[AM05] body-centered cubic Rb, at 3 GPa: D(E) averaged from about 0.2 eV below to about 0.2 eV above EF = 0.912 states/eV per atom, average band velocity magnitude at EF = 6.119 10⁵ m/s, Drude plasma energy ħω_p averaged over directions = 4.135 eV, bulk resistivity × MFP, directional mean = 18.30 10⁻¹⁶ Ω m²; vs experiment: Rb (Im-3m) at ambient pressure: plasma energy = 3.65 eV (from optical plasma edge, core polarisation neglected)
[GGA-PBE] zinc-blende ZnSe, +2% uniaxial strain along [001]: orientationally averaged effective hole mass (harmonic average) = 0.204 m₀, energy difference ΔE with respect to the unstrained lattice = 1.433 meV/atom, uniaxial stress (tension positive) = 0.981 GPa; vs experiment: unstrained ZnSe (zincblende, F-43m): hole mass = 0.6 m_e
[r²SCAN] cubic LaPb3 (Pm-3m): D(E) averaged from about 0.2 eV below to about 0.2 eV above EF = 0.640 states/eV per atom
[GGA-PBEsol] trigonal YAlN2 (P3m1): computed lowest direct bandgap = 2.396 eV
[MACE-MPA-0 (machine-learned potential)] orthorhombic SrSi (Cmcm): volume per atom = 27.4 Å^3/atom; vs experiment: volume = 27.64 Å³/atom (diffraction)
[TASK] half-Heusler YNiBi (F-43m): computed lowest direct bandgap = 1.339 eV
[GW (G0W0@PBE)] CuAu-ordered Ga0.5Al0.5N, +2.4% biaxial strain in the (001) plane, other dimensions held: computed E_gap = 3.83 eV
[HSE06@PBE] cubic perovskite CsCdF3: computed E_gap = 5.28 eV
[GGA-PBEsol] tetragonal ordered Zr0.5Hf0.5C (P4/mmm): volume per atom = 12.5 Å^3/atom
[GGA-PBEsol] tetragonal ordered Ga0.25Al0.75N (P-4m2), +2% uniaxial strain along [001]: Hill shear modulus = 114.8 GPa, isotropic Young's modulus in the Voigt–Reuss–Hill (VRH) scheme = 287.4 GPa, elastic tensor component C11 = 392.7 GPa, elastic tensor component C12 = 38.88 GPa, elastic tensor component C13 = 145.1 GPa
[GGA-PBE] KAg3Br4 (Pm-3m): orientationally averaged effective hole mass (harmonic average) = 0.732 m₀, Hill shear modulus = 9.05 GPa, isotropic Young's modulus in the Voigt–Reuss–Hill (VRH) scheme = 24.58 GPa, highest phonon frequency at q = 0 for the cell used in the calculation = 206.6 1/cm, νH = 0.359, speed of sound (longitudinal, polycrystalline) = 2.821 km/s
[GGA-PBEsol] tetragonal ZrTaB2 (P4/mmm), on the lattice of ZrTaC2: computed E_gap = 0.00 eV
[GGA-PBEsol] rock-salt InTe, at 2 GPa: volume per atom = 28.1 Å^3/atom; vs experiment: InTe (Fm-3m) at ambient pressure: volume = 29.22 Å³/atom (diffraction)
[GGA-PBE] tetragonal Hf2Ni (I4/mcm): E_form = -0.34 eV/atom
[GGA-PBEsol] L10 TiAl, at 8 GPa: elastic tensor component C13 = 122.0 GPa, elastic tensor component C33 = 202.4 GPa, elastic tensor component C44 = 142.0 GPa, νH = 0.278, speed of sound (longitudinal, polycrystalline) = 7.799 km/s, aggregate shear-wave velocity VS = 4.325 km/s; vs experiment: TiAl (γ, P4/mmm) at ambient pressure: Poisson's ratio = 0.238
[r2SCAN+rVV10] trigonal K2Sb2Al2O7 (P-3m1): volume per atom = 16.8 Å^3/atom; vs experiment: volume = 17.00 Å³/atom (293 K, diffraction)
[GGA-PBEsol] cristobalite-type BAsO4, at 9 GPa: elastic tensor component C13 = 90.34 GPa, elastic tensor component C33 = 153.8 GPa, elastic tensor component C44 = 71.79 GPa, νH = 0.279, speed of sound (longitudinal, polycrystalline) = 5.914 km/s, aggregate shear-wave velocity VS = 3.276 km/s
[PBE0@PBE] InAlP2 (P3m1), on the lattice of GaAlP2: computed lowest direct bandgap = 3.429 eV; vs experiment: Al0.5In0.5P (alloy, F-43m): smallest direct gap = 2.61 eV (film, 6e+17 carriers per cm³, p-type cladding layer in laser structure, photoreflectance)
[r²SCAN] Os (P63/mmc): phonon-limited in-plane resistivity ρab at 300 K = 8.575 μΩ-cm, phonon-induced electrical resistivity in the c direction at 300 K = 5.679 μΩ-cm, electron-phonon coupling constant λ = 0.437, electronic MFP λe (T = 300 K) = 8.286 nm; vs experiment: resistivity = 9.52 μΩ cm (hexagonal), resistivity = 9.5 μΩ cm (hcp, 273 K), electron–phonon coupling constant = 0.39 (by McMillan's formula)
[EAM (force field)] CuWMoAl (F-43m): Hill shear modulus = 45.41 GPa, isotropic Young's modulus in the Voigt–Reuss–Hill (VRH) scheme = 122.7 GPa, elastic tensor component C11 = 175.7 GPa, elastic tensor component C12 = 118.0 GPa, elastic tensor component C44 = 61.58 GPa, νH = 0.351
[GGA-PBEsol] HfSiC2 (P-4m2), -1% biaxial strain in the (001) plane: Hill shear modulus = 29.32 GPa, isotropic Young's modulus in the Voigt–Reuss–Hill (VRH) scheme = 83.49 GPa, elastic tensor component C11 = 341.2 GPa, elastic tensor component C12 = 62.29 GPa, elastic tensor component C13 = 134.0 GPa, elastic tensor component C33 = 303.4 GPa
[r²SCAN] rock-salt LiF, +1% uniaxial strain along [001]: computed E_gap = 10.26 eV; vs experiment: unstrained LiF (NaCl structure, Fm-3m): band gap = 13.6 eV
[HSE06@PBE] Cs2NaInF6 (Fm-3m): computed lowest direct bandgap = 7.852 eV
[GGA-PBEsol] trigonal Al3PAs2 (P3m1), +2% biaxial strain in the (10-10) plane: orientationally averaged effective hole mass (harmonic average) = 0.259 m₀, energy difference ΔE with respect to the unstrained lattice = 8.017 meV/atom, mean in-plane normal stress in the tension-positive convention = 2.876 GPa